Within optB88-vdW, the (110) surface of MoGaO4 in I41md (4.6 Å film) is found to have a calculated VBM–CBM gap of 0.00 eV.
A 2D form of GeI2 in R-3m (2-layer) was studied in r2SCAN+rVV10, where its calculated VBM–CBM gap equals 2.33 eV. When bulk GeI2 (P-3m1) is measured, the band gap is 2.59 eV (optical measurement).
Within B1WC, In2S4Zn in P-42m is found to have a calculated VBM–CBM gap of 2.50 eV. In experiments on In2S4Zn (hexagonal, P63mc), the band gap is 2.5 eV (powder, 300 K, UV-Vis diffuse reflectance).
Within HISS, the (010) surface of ZnTiO3 in Cmc21 (6.8 Å film) is found to have a calculated VBM–CBM gap of 4.70 eV. Experimentally, bulk ZnTiO3 (R-3) has a band gap of 3.1 eV.
A (010)-oriented surface of ordered AlAs0.5Sb0.5 in Amm2 (film thickness 8.1 Å) was studied in N12-SX, where its calculated VBM–CBM gap equals 0.00 eV.
Within DFT-HSE06, AgAl3Cu4 in P3m1 is found to have a calculated VBM–CBM gap of 0.00 eV.
Within DFT-r2SCAN, HfSbSe4 in C2/m is found to have a calculated VBM–CBM gap of 0.00 eV.
A (100)-oriented surface of Al4Cu3Ir4Mo in C2 (film thickness 4.1 Å) was studied in DFT-HSE06, where its calculated VBM–CBM gap equals 0.00 eV.
The (110) surface of NbW2Si6 in I4/mmm (9.1 Å film) was studied in DFT-r2SCAN, where its calculated VBM–CBM gap equals 0.00 eV.
A (110)-oriented surface of Al2CuPt2Ti in P2/m (film thickness 11.3 Å) was studied in DFT-HSE06, where its calculated VBM–CBM gap equals 0.00 eV.
A (11-20)-oriented surface of GaNaSi in P63/mmc (film thickness 6.1 Å) was studied in DFT-PBEsol, where its calculated VBM–CBM gap equals 0.00 eV.
The (100) surface of Sc5In2Al in I4/mmm (8.9 Å film) was studied in HISS, where its calculated VBM–CBM gap equals 0.00 eV.
Within evGW@r2SCAN, AgGaSe2 in P-4m2 is found to have a calculated VBM–CBM gap of 0.86 eV. When AgGaSe2 (I-42d) is measured, the band gap is 1.83 eV.
Within PBEsol+DMFT, a (101)-oriented surface of Co3Si in I4/mcm (film thickness 8.0 Å) is found to have a calculated VBM–CBM gap of 0.00 eV. As measured, bulk Co3Si (phase not stated) has a band gap of 0 eV (metallic, no gap).
Within SOGGA, the (001) surface of V11Ru in Immm (18.7 Å film) is found to have a calculated VBM–CBM gap of 0.00 eV.
Within optB88-vdW, the (10-11) surface of AlB2 in P6/mmm (6.1 Å film) is found to have a calculated VBM–CBM gap of 0.00 eV.